Simulation summary

ordered Zr₀.₅Ti₀.₅N (P4/mmm, No. 123) was studied in MACE-MPA-0 (machine-learned potential), where its volume per atom equals 11.1 Å3/atom.

Within WC, SiC7 (P-43m) is found to have a highest Γ-point phonon frequency of the simulation cell of 1214 cm-1 and a ΔH_mix from the Fd-3m end members Si and C of 401.6 meV per atom.

MgNi₂In (I4/mmm, No. 139) was studied in DFT-PBEsol, where its DOS within ~0.4 eV of EF equals 0.562 states/eV per atom.

In experiments on ZnSe0.5Te0.5 (alloy, F-43m), the band gap is 2.3 eV. Within HSE06@PBE, Zn2SeTe (P3m1) is found to have a calculated band gap Eg of 1.36 eV.

Within DFT (LDA), the (11-20) surface of HfMoN2 (P-6m2) (5.5 Å film) is found to have a DOS within ~0.2 eV of EF of 0.259 states/eV per atom.

Within DFT-PBEsol, a (110)-oriented surface of α-CuInSe₂ (8.2 Å thick film) is found to have an average distance from each atom to its closest neighbor of 2.401 Å, a geometric slab thickness excluding atomic radii of 6.647 Å and a closest atom–atom distance of 2.305 Å.

Within DFT-PBE, a (11-20)-oriented surface of trigonal Ti₂C (R-3m, No. 166) (4.6 Å thick film) is found to have a DOS within ~0.2 eV of EF of 1.223 states/eV per atom.

In experiments on bulk PdSe2 (layered pentagonal, Pbca), the band gap is 0.5 eV (optical transmission and reflection). Within DFT-r2SCAN, the (111) surface of PdSe2 (Pa-3) (7.3 Å film) is found to have a calculated band gap Eg of 0.00 eV.

Within rev-vdW-DF2, N(O) (site 2 of 6) in ordered W₀.₅Mo₀.₅O₃ (P2₁/m, No. 11) (doped with 4.17% nitrogen) is found to have a M_tot per cell of 0.997 μB and a largest on-site spin moment of 0.431 μB.

Within PBE0@PBE, neutral S(Te) in ordered Sr₀.₅Ca₀.₅S₀.₅Te₀.₅ (R3m, No. 160) (cell size N_atoms = 28) is found to have a calculated largest gap near EF of 3.303 eV and a calculated energy separation between the highest filled and lowest empty states of 3.303 eV.

Neutral v(Si) (site 5 of 5) in ordered Sn₀.₀₆₂₅Ge₀.₀₆₂₅Si₀.₈₇₅ (P-42m, No. 111) (relative to the pure elements, supercell of 32 atoms) was studied in MACE-MPA-0 (machine-learned potential), where its ΔEf equals 2.19 eV.

Within DFT-PBEsol, a (0001)-oriented surface of rhombohedral YOF (R-3m, No. 166) (18.8 Å thick film) is found to have an EA of 1.75 eV.

Within SevenNet-0 (machine-learned potential), MgZnSi2O6 (I222) is found to have a volume per atom of 14.4 Å3/atom.

Neutral v(In) (site 2 of 4) in ordered In₀.₈Ga₀.₂As (Cm, No. 8) (relative to the pure elements, supercell of 30 atoms) was studied in DFT-PBEsol (remark: doubtful), where its ΔEf equals 2.99 eV.

Experimentally, bulk PtS (P42/mmc) has a band gap of 0.64 eV (thermal gap). A (101)-oriented surface of tetragonal PtS (15.3 Å thick film) was studied in DFT-PBE, where its calculated smallest direct gap equals 0.392 eV.

Neutral Oᵢ in fcc Pd (relative to the pure elements, supercell of 27 atoms) was studied in DFT (LDA), where its ΔEf equals 1.32 eV.

Within rev-vdW-DF2, Rh₃Si₂ (P-3m1, No. 164) (biaxially strained by -1% in the (0001) plane) is found to have a DOS within ~0.4 eV of EF of 0.229 states/eV per atom.

As measured, ScN (Fm-3m) has a formation enthalpy of -68 kcal/mol, or -1.47 eV/atom (298 K). rock-salt ScN (Fm-3m) was studied in DFT-r2SCAN, where its E_f equals -2.20 eV per atom.

Ti₃Ta₂Ru₅ (P2/m, No. 10) was studied in DFT-PBEsol, where its DOS within ~0.4 eV of EF equals 0.895 states/eV per atom.

Within WC, the (0001) surface of α-quartz GeO2 (P3121) (5.6 Å film) is found to have an EA of 6.31 eV.

Within HSE06@PBE, a (001)-oriented surface of tetragonal BaWO₄ (6.5 Å thick film) is found to have a calculated smallest direct gap of 6.398 eV.

Within DFT-HSE06, neutral v(Ba) (site 1 of 2) in 1:2 ordered perovskite Ba₃MgNb₂O₉ (cell size N_atoms = 30) is found to have a calculated largest gap near EF of 2.721 eV, a calculated energy separation between the highest filled and lowest empty states of 0.000 eV, a M_tot per cell of 2 μB and a largest on-site spin moment of 0.454 μB.

Pt substituting for Au in Mo6IrAu (Pm-3) (1 in 4) was studied in DFT-PBE (remark: doubtful: the average over energy may be far from the value at the Fermi level itself, and can even change the other way), where its DOS within ~0.4 eV of EF equals 1.062 states/eV per atom.

Within DFT-PBE, neutral v(Al) (site 1 of 2) in ordered Ga₀.₅Al₀.₅N (Cm, No. 8) (32-atom supercell under -3.6% (100) biaxial strain ({0001} of the parent hexagonal lattice)) is found to have a mean outward NN displacement Δr around the defect of 0.198 Å and a maximum atomic displacement in the host lattice of 0.274 Å.